Simulation summary

## La₃Ru₂Ge₃ (lanthanum ruthenium germanide) (C2/m, monoclinic), +2% equibiaxial strain in (010)
PET-OMAD-S (machine-learned potential) results
volume: 23.2 Å³ per atom

## SeSn₃Te₂ (P-3m1, trigonal), P3m1 site ordering, fraction of unlike pairs = 17%
PET-OMat-S (machine-learned potential) results
volume: 31.1 Å³ per atom

## S₅Sn₄Te₃ (P3m1, trigonal)
r2SCAN+D3(BJ) results
volume: 26.3 Å³ per atom

## Co₂RhNi₂Al₅ intermetallic (Amm2, orthorhombic), -0.5% equibiaxial strain in (010)
PET-OMat-S (machine-learned potential) results
volume: 12.1 Å³ per atom

## ZrAuIn intermetallic (P-42m, tetragonal)
PET-OMAD-S (machine-learned potential) results
volume: 22.8 Å³ per atom

## InMg₂N₄Sb (Pmn2₁, orthorhombic)
HSE06 results
volume: 13.9 Å³ per atom

## TaNbPd₆ intermetallic (P2₁/m, monoclinic), at 4 gigapascals
PET-MAD-S 1.6 (machine-learned potential) results
volume: 15.0 Å³ per atom

## RbHg₂ScTe₄ (rubidium mercury scandium telluride) (I222, orthorhombic)
PBEsol results
volume: 37.0 Å³ per atom

## BaNb₃O₈ (barium niobium oxide) (C2/m, monoclinic)
PBEsol results
volume: 17.3 Å³ per atom

## BiPTeZn (R-3m, rhombohedral), +0.5% equibiaxial strain in (0001)
PET-OMat-S+D3(BJ) (machine-learned potential) results
volume: 25.2 Å³ per atom

## C₂₂H₁₂N₂O₂S (P-1, triclinic), at 2 gigapascals
r2SCAN+D3(BJ) results
volume: 8.9 Å³ per atom
observed: C22H12N2O2S (P-1) at ambient pressure: volume = 10.21 Å³/atom (173 K, diffraction)

## Mo₂GaC (molybdenum gallium carbide) (R3m, rhombohedral)
PET-OMAD-S (machine-learned potential) results
volume: 12.9 Å³ per atom

## Sn₃HfO₈ (tin hafnium oxide) (C222, orthorhombic)
r2SCAN results
volume: 13.7 Å³ per atom

## SiTe₂ (I4/mcm, tetragonal), at 4.5 gigapascals
LDA results
volume: 23.4 Å³ per atom

## LiMgCu₁₂Al₂ intermetallic (Imm2, orthorhombic)
PBEsol results
volume: 12.2 Å³ per atom

## Ag₂CuAl₃ intermetallic (P3m1, trigonal)
EAM (force field) results
remark: doubtful: it relaxed to a cell whose proportions differ from the given one's by over 8%
volume: 16.1 Å³ per atom

## C24H12B2N4S4 (P-1), at 1 GPa
vdW-DF3-opt1 results
volume: 11.0 Å³ per atom
observed: C24H12B2N4S4 (P-1) at ambient pressure: volume = 12.53 Å³/atom (173 K, diffraction)

## Sr₃ZrFe₂O₉ (strontium zirconium iron oxide) (P4/mmm, tetragonal)
r2SCAN results
volume: 12.4 Å³ per atom

## CsRb3P2Br10 (Pmm2)
r2SCAN results
volume: 36.7 Å³ per atom

## Ba₂MgAgAl₄ intermetallic (C2/m, monoclinic), +0.8% [010] uniaxial strain
r2SCAN results
volume: 28.6 Å³ per atom

## C₁₂Cl₈N₄S₂ (C2/m, monoclinic)
HSE06+D3 results
volume: 17.8 Å³ per atom

## Hg₃SeTe₂ (C2, monoclinic)
r2SCAN results
volume: 31.3 Å³ per atom

## Ga4Al2PSb5 (R3)
HSE06 results
volume: 27.4 Å³ per atom

## CaCdGa₃ intermetallic (I-4m2, tetragonal)
OFR2 results
volume: 20.3 Å³ per atom

## Ir₃Si (iridium silicide) (I4/mcm, tetragonal), -3% equibiaxial strain in (110)
r2SCAN results
volume: 13.3 Å³ per atom

## Fe₃Pt₅CoNi intermetallic (Pm, monoclinic)
EAM (force field) results
volume: 12.8 Å³ per atom

## HfZr2CrC4 (P-1), P-1 order
PBEsol results
volume: 11.5 Å³ per atom

## W (Fd-3m, cubic)
EAM (force field) results
volume: 16.9 Å³ per atom
observed: W (Im-3m): volume = 15.85 Å³/atom (298 K, diffraction)

## C14H10 (P21)
optB88-vdW results
volume: 9.1 Å³ per atom
observed: volume = 10.09 Å³/atom (diffraction)

## Hf₆NiBi₂ intermetallic (P-62m, hexagonal)
SevenNet-l3i5 (machine-learned potential) results
volume: 21.6 Å³ per atom

## CaCrRh₂ intermetallic (P4/mmm, tetragonal), at 3 gigapascals
LDA results
remark: doubtful
volume: 14.8 Å³ per atom

## InSb (indium antimonide) (Pmna, orthorhombic), +1.5% [001] uniaxial strain
PET-MAD-S 1.6 (machine-learned potential) results
volume: 28.0 Å³ per atom
observed: unstrained InSb (F-43m): volume = 34.12 Å³/atom (diffraction)